Within DFT (PBEsol), WC-type NbN is found to have an average volume per atom of 10.6 Å³ per atom. Experimentally, it has a volume of 10.44 Å³/atom (diffraction).

Within DFT (PBEsol), a sheet of PdNb2S4Se2 is found to have a theoretical bandgap of 0.00 eV.